First-principles data

compound & symmetry & case & method & remark & result & experiment \\
\hline
ordered InBr0.5I0.5 & Amm2 & - & PET-MAD-S 1.6 (machine-learned potential) & - & energy of formation -0.8 eV per atom & - \\
Pt2MoSi3 & Pmc2_1 & point defect V_{Pt}^{0} (5-fold site), 24-atom cell, from the pure elements & r2SCAN+rVV10 & doubtful: it includes the strain energy of another functional's geometry & defect formation energy 2.7 eV & - \\
Fe4Co & C2/m & (100) surface, 5.7 Å film & MEAM (force field) & - & surface energy 2.5 J/m² & - \\
Ga2CdSe4 & C2 & - & TPSS & - & calculated band gap 1.6 eV & Ga2CdSe4 (I-4): band gap = 2.43 eV \\